DFT results

We ran PET-OMat-S (machine-learned potential) on Li4Ga4S4Te3Se [#1] and found that its Hill shear modulus is 17.99 GPa, its VRH Young's modulus is 45.98 GPa, its maximum zone-centre vibrational frequency of the computational cell is 381.4 cm⁻¹, its E_mix (ref. LiGaSTe and LiGaSSe, both Cc) is 4.646 meV per atom, its Poisson's ratio (Voigt–Reuss–Hill average) is 0.278 and its aggregate compressional wave velocity V_P is 3.918 km s⁻¹.
We ran r²SCAN+D3(BJ) on HfTa2TiSe8 [#8] and found that its a is 13.85 Å, its lattice parameter b is 3.558 Å, its cell length c is 12.37 Å, its ρ is 7.433 g/cm3, its mean nearest-neighbour (NN) spacing is 2.581 Å and its β (conventional cell) is 116.5 degrees.
When Sr2TiPd3As4 [P-4m2] is calculated with DFT (PBEsol), the electronic density of states near the Fermi level (within about 0.4 eV) is 0.470 states/eV per atom, the Hill shear modulus is 32.16 GPa, the VRH Young's modulus is 86.89 GPa, the elastic constant C11 is 137.9 GPa, the elastic constant C12 is 65.20 GPa and the elastic constant C13 is 83.17 GPa.
We ran DFT (PBEsol) on a (001)-oriented surface of Zn2ZrGe2 [#63] (7.6 Å film) and found that its electronic density of states near the Fermi level (within about 0.2 eV) is 0.436 states/eV per atom.
We ran DFT (PBEsol) on Ca8BiSb5 [#82] and found that its electronic density of states near the Fermi level (within about 0.4 eV) is 0.592 states/eV per atom.
We ran HSE06 hybrid DFT on a neutral Br vacancy (15-fold site) in Sr7H12Br2 [P-6] (63-atom cell, from the pure elements) (remark: doubtful: a label or description may not fit the structure that was computed) and found that its defect formation energy is 4.04 eV.
We ran DFT (PBEsol) on a neutral vacant Mg site (VMg) in MgYSn2 [#121] (32-atom cell, from the pure elements) and found that its defect formation energy is 1.38 eV.
We ran HSE06 hybrid DFT on Rh3Si [#140] and found that its calculated VBM–CBM gap is 0.00 eV.
When scheelite-type RbO4I is calculated with HSEsol, the calculated VBM–CBM gap is 4.64 eV.
When a neutral vacant Si site (VSi) (10-fold site) in HfTi3C2Si2 [#6] (32-atom cell, from the pure elements) is calculated with DFT (PBEsol), the defect formation energy is 1.38 eV.
When BaIrSbO6 [#149] is calculated with DFT (PBEsol), the max. atomic spin moment m_s is 0.911 Bohr magnetons.
We ran MACE-MPA-0 (machine-learned potential) on In5Ge [#65] (remark: without LO-TO splitting) and found that its top zone-centre optical mode is 122 cm⁻¹.
We ran DFT (PBEsol) on NaLiMnI2Br2 [#5] and found that its aggregate compressional wave velocity V_P is 1.951 km s⁻¹, its polycrystalline transverse sound velocity is 1.090 km s⁻¹ and its Θ_D (elastic) is 113.5 K.
When a neutral Ti-on-Ir antisite in ZrTiMoIr [F-43m] (32-atom cell) is calculated with MS-B86bl, the electronic density of states near the Fermi level (within about 0.4 eV) is 0.666 states/eV per atom.
We ran DFT (PBEsol) on an Y atom occupying a Sc lattice site (YSc) (site 1 of 3) in Sc3MnS6 [#146] (1 in 9) and found that its substitution energy E_sub is -0.26 eV.
We ran r2SCAN meta-GGA on a (010)-oriented surface of Ti7Nb3 [#12] (9.2 Å film) and found that its electronic density of states near the Fermi level (within about 0.2 eV) is 1.566 states/eV per atom.
When a Pb atom occupying a Sb lattice site (PbSb) (11-fold site) in Ti2Ru3Sb2 [#160] (1 in 14) is calculated with DFT (PBEsol), the substitution energy E_sub is 1.48 eV.
When MgAg2SiS4 [#121] is calculated with MS0, the directional harmonic mean hole mass ⟨1/m_h*⟩⁻¹ is 1.208 m_e.
When wurtz-stannite AgCd2GaS4 is calculated with HSE06 hybrid DFT, the a is 8.206 Å, the lattice parameter b is 6.949 Å and the cell length c is 6.642 Å. In the lab, it shows a = 8.139, b = 6.939, c = 6.601 Å (293 K, diffraction, on the paper's own axes).
When MgSc2Zn [P4/mmm] is calculated with HSE06 hybrid DFT, the calculated VBM–CBM gap is 0.00 eV.
We ran DFT (PBEsol) on a (001)-oriented surface of Pd2Ni2Zn3 [#166] (12.0 Å film) and found that its mean nearest-neighbour (NN) spacing is 2.432 Å, its slab thickness between the outermost nuclei is 10.50 Å and its min. internuclear distance is 2.320 Å.
When a (10-11)-oriented surface of Ce2N2Se [#164] (6.1 Å film) is calculated with HSE06 hybrid DFT, the surface energy is 1.23 J/m2.
When the (101) surface of Ir2Co [I4/mmm] (10.3 Å film) is calculated with r2SCAN meta-GGA, the work function φ is 4.84 eV.
We ran vdW-DF3-opt2 on the (001) surface of Ca2ZnO3 [Immm] (14.5 Å film) (remark: doubtful: it includes the strain energy of another functional's geometry) and found that its surface energy is 1.58 J/m2.
When a (010)-oriented surface of Mg4La2IrRh [#38] (8.3 Å film) is calculated with optB88-vdW, the calculated VBM–CBM gap is 0.00 eV.
We ran DFT (PBEsol) on a Ge atom occupying a Ti lattice site (GeTi) in MoSi2-type Ti2Pd [#139] (1 in 18) and found that its substitution energy E_sub is -0.46 eV.
We ran r2SCAN meta-GGA on a Pb atom occupying a P lattice site (PbP) (site 2 of 2) in α-cadmium diphosphide (1 in 16) and found that its a is 10.06 Å, its lattice parameter b is 5.480 Å, its cell length c is 5.287 Å, its mean dopant–neighbour distance over the 2 closest atoms is 2.594 Å and its lattice volume change on a per-atom basis is 3.796 %.
When a (11-20)-oriented surface of AlB3As4 [#160] (7.0 Å film) is calculated with r²SCAN+SOC, the conduction band minimum below the vacuum level is 4.52 eV.
We ran r2SCAN meta-GGA on Ca6SeTe5 [#12] (remark: doubtful) and found that its average electron effective mass is 0.37 m_e.
When a (101)-oriented surface of Rb2ZrCl4Br2 [#87] (17.9 Å film) is calculated with HSE06 hybrid DFT, the mean nearest-neighbour (NN) spacing is 2.710 Å, the slab thickness between the outermost nuclei is 15.42 Å and the min. internuclear distance is 2.442 Å.
When a neutral vacant Te site (VTe) (next to 2 Nb and 3 Te) in a sheet of NbGeTe4 (36-atom cell) is calculated with r2SCAN meta-GGA (remark: doubtful: the cells may differ in a second way, such as a distortion that only some of them made, so their differences needn't come from the stated change), the work function φ is 4.20 eV.
When a neutral Al vacancy (next to 2 Al and 10 Pt) in Pt11Al5 [P2/m] (32-atom cell) is calculated with HSE06 hybrid DFT, the electronic density of states near the Fermi level (within about 0.4 eV) is 0.370 states/eV per atom.